C11, by material and method

TmZn (Pm-3m). In the lab it is 103 GPa (300 K) and 103.03 GPa (300 K). Calculations give 105 GPa with DFT (LDA), 102 GPa with hybrid DFT (HSE06), 107 GPa with PBE0, 96.3 GPa with DFT-PBE and 107 GPa with DFT (r2SCAN).

γ-CuCl. In the lab it is 45.4 GPa (cubic, single crystal, 298 K) and 47 GPa (sphalerite, 300 K). Calculations give 57.05 GPa with DFT-PBE, 63.1 GPa with SCAN, 83.7 GPa with DFT (LDA), 54.3 GPa with hybrid DFT (HSE06) and 64 GPa with DFT (r2SCAN).

Be2SiO4 (R-3). In the lab it is 341.9 GPa (phenacite, single crystal, 298 K). Calculations give 314 GPa with DFT-PBEsol, 334 GPa with PBE0, 332 GPa with DFT (LDA), 334 GPa with DFT (r2SCAN) and 335 GPa with hybrid DFT (HSE06).

CrSi2 (P6422). Experiment gives 372.2 GPa (single crystal). Calculations give 403.3 GPa with DFT-PBE, 365 GPa with MACE-MPA-0 (machine-learned potential), 434.3 GPa with DFT-PBEsol, 461.5 GPa with r²SCAN+rVV10 and 455.4 GPa with DFT (r2SCAN).

hcp Co. Measurements give 307.1 GPa (single crystal, 300 K) and 307 GPa (hexagonal, single crystal, 298 K, adiabatic). Calculations give 413 GPa with DFT-PBEsol, 334 GPa with BEEF-vdW, 360.7 GPa with DFT-PBE, 328.2 GPa with DFT (r2SCAN) and 405 GPa with vdW-DF-cx.

rock-salt NaI. Measurements give 29.31 GPa (single crystal, 293 K, ultrasonic), 30.3 GPa (295 K) and 30.07 GPa (300 K). Calculations give 38.3 GPa with vdW-DF3-opt2, 44.62 GPa with DFT (LDA), 31.6 GPa with PBE0, 35.6 GPa with DFT (r2SCAN) and 31 GPa with hybrid DFT (HSE06).

HfCo2 (Fd-3m). Measurements give 256 GPa. Calculations give 306.5 GPa with DFT-PBEsol, 251.1 GPa with PET-OMat-S (machine-learned potential) and 215.3 GPa with CHGNet 0.3.0 (machine-learned potential).

zircon-type TbVO4. Measurements give 240 GPa. Calculations give 282 GPa with DFT (LDA), 248 GPa with hybrid DFT (HSE06), 272 GPa with r²SCAN+rVV10, 250 GPa with PBE0 and 227 GPa with DFT-PBE.

rock-salt AgBr (Fm-3m). In the lab it is 56.3 GPa (rock-salt, single crystal, 300 K), 56.1 GPa (NaCl type, single crystal, 300 K, adiabatic), 56 GPa (single crystal, 298 K) and 56.2 GPa (rock salt, single crystal). Calculations give 55.1 GPa with PBE0, 96.3 GPa with DFT (LDA), 66.5 GPa with DFT (r2SCAN), 53.02 GPa with DFT-PBE and 51.6 GPa with PET-OMat-S (machine-learned potential).

alpha-Li3N. In the lab it is 114 GPa (acoustic slopes of measured phonon dispersion curves). Calculations give 143.5 GPa with PET-OMAD-S+D3(BJ) (machine-learned potential), 133 GPa with DFT (r2SCAN) and 125 GPa with DFT-PBE.

ZrB12 (Fm-3m). Experiment gives 443 GPa (low-temperature measurement). Calculations give 438 GPa with PBE0, 435 GPa with DFT-PBE, 449 GPa with DFT (r2SCAN), 460 GPa with hybrid DFT (HSE06) and 442 GPa with DFT-PBEsol.

parascandolaite (KMgF3). Measurements give 138.5 GPa (298 K, ultrasonic pulse superposition). Calculations give 122.8 GPa with DFT-PBE and 124.8 GPa with SevenNet-0 (machine-learned potential).